DFT results

r2SCAN meta-GGA run on AuBe55 [P-6] finished: cell volume per atom = 8.2 Å3/atom
r²SCAN+rVV10 run on NiThTe [P-3m1] finished: cell volume per atom = 27.5 Å3/atom
GGA-PBE run on La5Tl2 [I4/mmm] finished: cell volume per atom = 33.9 Å3/atom
r²SCAN+rVV10 run on LuPdTe [F-43m] finished: cell volume per atom = 23.2 Å3/atom
r²SCAN+rVV10 run on WRe2Se4 [P-1] finished: cell volume per atom = 21.1 Å3/atom
r2SCAN meta-GGA run on SnMo6S8 [P2/m] finished: cell volume per atom = 17.6 Å3/atom; vs observed: SnMo6S8 (R-3): volume 18.39 Å³/atom (diffraction)
r²SCAN+rVV10 run on LiPbIO6 [P312] finished: cell volume per atom = 12.8 Å3/atom
r²SCAN+rVV10 run on MnICl [P3m1] finished: cell volume per atom = 27.8 Å3/atom
r2SCAN meta-GGA run on Cs3Rb4GdO5 [P1] finished: cell volume per atom = 26.7 Å3/atom
r2SCAN meta-GGA run on Pb2BiO2(PO4) [Pnma] finished: cell volume per atom = 16.3 Å3/atom
r²SCAN+D4 run on niobium oxide dibromide [C2] finished: cell volume per atom = 23.3 Å3/atom
r²SCAN+rVV10 run on Pd2TlPb4Bi [Cc] finished: cell volume per atom = 25.7 Å3/atom
r2SCAN meta-GGA run on K3Bi4Te8 [P-3m1] finished: cell volume per atom = 36.8 Å3/atom
r2SCAN meta-GGA run on NaBaH3 [Imma] finished: cell volume per atom = 15.9 Å3/atom
r2SCAN meta-GGA run on gadolinium scandate [Pnma] finished: cell volume per atom = 12.5 Å3/atom; vs observed: volume 12.47 Å³/atom (diffraction)
GGA-PBE run on PaRu [Pm-3m] finished: cell volume per atom = 20.0 Å3/atom